Calculated properties

Cs2Cu6S2TeSe in Cm, monoclinic by GGA-PBEsol => mean atomic volume 28.6 A^3/atom
La2GeI2 in C2/m by MACE-MPA-0+D3(BJ) (machine-learned potential) => mean atomic volume 36.1 A^3/atom; vs observed: La2GeI2 (P-3m1): volume = 37.29 Å³/atom (diffraction)